DFT results

We ran r2SCAN on Ti15IrSi16 [Cm, monoclinic] and found that its cell volume per atom is 14.7 Å^3/atom.
When FeZrCl6 [P-31c, trigonal] is calculated with r2SCAN+rVV10, the cell volume per atom is 24.5 Å^3/atom. In the lab, it shows a volume of 25.20 Å³/atom (diffraction).